Calculated properties

| formula | symmetry | case | experiment | method | volume [Å³/atom] |
|---|---|---|---|---|---|
| brookite TiO2 | Pbca | -1% uniaxial strain along [010] | unstrained TiO2 (Pbca): volume 10.72 Å³/atom (diffraction) | GFN1-xTB (tight binding) | 9.6 |
| ReNbS2Se2 | P-6m2, no. 187 | - | - | LDA | 18.6 |